DFT results

Q: What does DFT (r2SCAN) give for ordered In0.5Al0.5P in #160 (+1.2% [11-20] uniaxial strain)?
A: The average lateral strain is -0.314 %.

Q: What does r²SCAN+rVV10 give for CuH4CoO4 in P-1?
A: The computed band gap is 0.52 eV.

Task: estimate the DFT (PBEsol) result for Sr2TiMnO6 in #225 (remark: not the ground state).
Answer: lattice parameter a 7.659 angstrom, crystallographic density Dx 5.530 g/cm³ and average nearest-neighbor distance 2.056 angstrom

Task: estimate the DFT-LDA result for ordered Sn0.5Ge0.5Se0.5Te0.5 in #160.
Answer: heat of formation -0.22 eV/atom

Task: estimate the DFT (PBEsol) result for Cu4CdMgSn2S8 in P-42m (remark: doubtful: the gap is so narrow that the bands may be crossed or inverted).
Answer: computed band gap 0.12 eV

Q: What does DFT (PBE) give for TiTaO4 in #31 (-2% (100) biaxial strain)?
A: The V/N is 11.2 Å3/atom.

Task: estimate the DFT-LDA result for Ni5Te8 in C2/m.
Answer: near-Fermi-level density of states (DOS, window half-width ≈ 0.4 eV) 0.617 states/eV per atom

Task: estimate the PET-OMAD-S (machine-learned potential) result for ZnS in #186 (+1.6% (11-20) biaxial strain).
Answer: energy relative to the unstrained structure 4.121 meV per atom and mean in-plane stress (negative in compression) 2.158 GPa

Task: estimate the DFT (r2SCAN) result for ordered LiTa0.5Nb0.5O3 in #146 (+0.8% (0001) biaxial strain).
Answer: computed band gap 4.01 eV

Task: estimate the DFT (PBE) result for diamond (C) (-3% [001] uniaxial strain).
Answer: V/N 5.6 Å3/atom
As measured, unstrained C (Fd-3m) has a volume of 5.67 Å³/atom (303 K, diffraction).

Task: estimate the DFT (PBE) result for CdZn5S3Se3 in #8.
Answer: average electron effective mass 0.13 m_e

Task: estimate the MACE-MPA-0 (machine-learned potential) result for WTiO4 in #12 (-1% (001) biaxial strain).
Answer: energy relative to the unstrained structure 2.048 meV per atom and mean in-plane stress (negative in compression) -2.576 GPa

Q: What does MACE-MPA-0 (machine-learned potential) give for HfTi3Si4 in Pmn21 (Pmn21 order with 20% unlike pairs)?
A: The total energy with respect to the P21/m configuration with 30% unlike-atom pairs is -9.368 meV per atom.

Q: What does DFT (PBEsol) give for In3P2As in #9?
A: The lattice parameter a is 7.278 angstrom, the cell parameter along the b axis is 12.61 angstrom, the lattice constant c is 7.275 angstrom, the crystallographic density Dx is 5.078 g/cm³, the average nearest-neighbor distance is 2.557 angstrom and the cell angle beta (conventional cell) is 109.4 °.

Q: What does DFT (PBE) give for YAlO3 in #167 (remark: doubtful: it includes the strain energy of another functional's geometry)?
A: The relative energy E_rel (reference: R32 structure) is -207.6 meV per atom.

Q: What does DFT (PBE) give for CoNiTe2 in P-3m1 (-1% uniaxial strain along [0001]) (remark: doubtful)?
A: The distance from cobalt to the closest atom in its first coordination shell is 2.618 angstrom and the largest Co–ligand distance in the first coordination shell is 2.619 angstrom.

Q: What does HSE06@PBE give for ordered MoS1.5Se0.5 in #156 (+2.4% [1-100] uniaxial strain)?
A: The computed lowest direct bandgap is 1.828 eV.

Q: What does DFT (PBE) give for ordered Ga0.5Al0.5P in #156 (under 1 GPa) (remark: without LO-TO splitting)?
A: The highest-frequency Γ mode without LO–TO splitting is 432 cm⁻¹.

Q: What does EAM (force field) give for Mg2AuAg in #225 (-3% (111) biaxial strain)?
A: The V/N is 18.6 Å3/atom.

Task: estimate the HSE06@PBE result for Hf2SiN4 in Cc.
Answer: computed band gap 3.56 eV

Task: estimate the MACE-MPA-0 (machine-learned potential) result for MnFePt2 in #47 (-0.8% [010] uniaxial strain).
Answer: V/N 14.4 Å3/atom

Q: What does r²SCAN+rVV10 give for TiSnS4 in P-3m1 (on the lattice of HfSnS4)?
A: The computed lowest direct bandgap is 0.754 eV.

Task: estimate the DFT (PBEsol) result for InGa2N3 in C222.
Answer: heat of formation -0.34 eV/atom

Q: What does PBE+D3(BJ) give for Sb2Se2Te in #166 (-1% (0001) biaxial strain)?
A: The strain perpendicular to the (0001) plane is 1.079 %.

Task: estimate the GFN1-xTB (tight binding) result for wurtzite InN (+1.5% (0001) biaxial strain).
Answer: energy relative to the unstrained structure 3.198 meV per atom and mean in-plane stress (negative in compression) 1.938 GPa

Task: estimate the vdW-DF-cx result for WMo2N3 in #164 (-1.6% (0001) biaxial strain).
Answer: near-Fermi-level density of states (DOS, window half-width ≈ 0.4 eV) 0.463 states/eV per atom

Q: What does PBE+D3(BJ) give for ordered W0.75Mo0.25S2 in #44 (+2% (010) biaxial strain)?
A: The V/N is 18.0 Å3/atom.

Task: estimate the DFT (PBE) result for PrMnCo in Ima2 (-2.4% biaxial strain in the (001) plane).
Answer: lattice parameter a 5.211 angstrom, cell parameter along the b axis 7.170 angstrom, lattice constant c 5.007 angstrom, crystallographic density Dx 9.045 g/cm³, average nearest-neighbor distance 2.658 angstrom and distance from manganese to the closest atom in its first coordination shell 2.503 angstrom

Task: estimate the PET-MAD-S 1.6 (machine-learned potential) result for ZrS2 in #225.
Answer: V/N 20.3 Å3/atom

Q: What does AM05 give for La2Pd3IrGa4 in #99?
A: The near-Fermi-level density of states (DOS, window half-width ≈ 0.2 eV) is 0.838 states/eV per atom.

Q: What does optB86b-vdW give for wurtzite Si0.5Ge0.5 in #186?
A: The computed lowest direct bandgap is 0.488 eV.

Task: estimate the EAM (force field) result for Pt3CoAl4 in #146.
Answer: lowest zone-center optical phonon frequency (negative if imaginary) 52.86 cm⁻¹